DFT results

We ran PET-OMAD-S (machine-learned potential) on Ti4CN3 (R-3m) ((0001) plane strained biaxially by -4.5%, remaining dimensions unchanged) and found that its E_strain is 81.76 meV/atom and its mean in-plane stress σ_∥ (positive = tensile) is -33.86 GPa. We ran SevenNet-l3i5 (machine-learned potential) on Si4GeC2Sn (Pm) (Pm chemical order, 57% hetero-pairs) (remark: doubtful: it relaxed to a cell whose proportions differ from the given one's by over 8%) and found that its energy measured from that of the Pm ordering with an unlike-pair fraction of 71% is 71.15 meV/atom. We ran r2SCAN meta-GGA on HfZrN2O (Cm) (+4.5% biaxial strain in the (010) plane, other dimensions held) and found that its mean distance to the closest neighbouring atom is 2.168 Å, its minimum first-shell distance around Hf is 2.082 Å and its distance from hafnium to the furthest atom in its first coordination sphere is 2.449 Å. We ran r2SCAN meta-GGA on ZrMgO3 (P4mm) (remark: doubtful) and found that its harmonic average of the effective mass of holes over crystal directions is 1.587 m0. We ran SevenNet-l3i5 (machine-learned potential) on NiW (R-3m) (remark: doubtful: the cell is unstable against strain in DFT) and found that its bulk modulus is 272 GPa. When ordered GeS1.75Se0.25 (P3m1) is calculated with PET-MAD-S 1.6+D3(BJ) (machine-learned potential), the C44 is 10.96 GPa and the Poisson's ratio (Voigt–Reuss–Hill average) is 0.281. When CuSn3O4 (P4mm) (+4.5% biaxial strain in the (100) plane, other dimensions held) is calculated with DFT-LDA, the mean density of states in a window of roughly ±0.2 eV centred on E_F is 0.234 states/eV per atom and the mean in-plane stress σ_∥ (positive = tensile) is 4.302 GPa. When ordered Si0.5Ge0.5 (R-3m) is calculated with AM05, the bulk modulus is 80 GPa. We ran DFT (PBEsol) on a two-dimensional (2D) nanosheet of GaInSSe and found that its lowest optical phonon frequency at Γ (imaginary shown as negative) is 50.64 cm-1. We ran PW91 on monoclinic NbAlO4 (remark: doubtful) and found that its m_e* is 1.33 m0. We ran PET-OMat-S (machine-learned potential) on CaSnPbCl6 (P312) (-1.2% biaxial strain in the (0001) plane) and found that its E_strain is 1.004 meV/atom and its mean in-plane stress σ_∥ (positive = tensile) is -0.404 GPa. When wurtzite CdSe is calculated with LAK, the atomic volume is 30.4 Å³/atom. When CdSe (P63mc) is measured, the volume is 28.05 Å³/atom (diffraction). When Pb2ZrTiO6 (Imm2) (+1.5% shear strain between [010] and [001]) is calculated with HSEsol, the theoretical smallest direct gap is 4.223 eV. When AlSc2YN4 (I-4m2) (uniaxial strain ε = -0.75% along [100]) is calculated with DFT (PBE), the unit-cell parameter c is 8.990 Å, the calculated density is 4.618 g/cm3, the mean distance to the closest neighbouring atom is 2.189 Å, the minimum first-shell distance around Y is 2.280 Å, the distance from yttrium to the furthest atom in its first coordination sphere is 2.320 Å and the average strain perpendicular to the loading direction is 0.174 %. We ran DFT (PBE) on VNb3C2 (P3m1) (+1.2% [0001]/[11-20] shear strain) and found that its E_strain is -0.202 meV/atom and its τ_shear is 0.042 GPa. We ran r2SCAN meta-GGA on B3SbAs2 (Imm2) and found that its m_e* is 0.29 m0.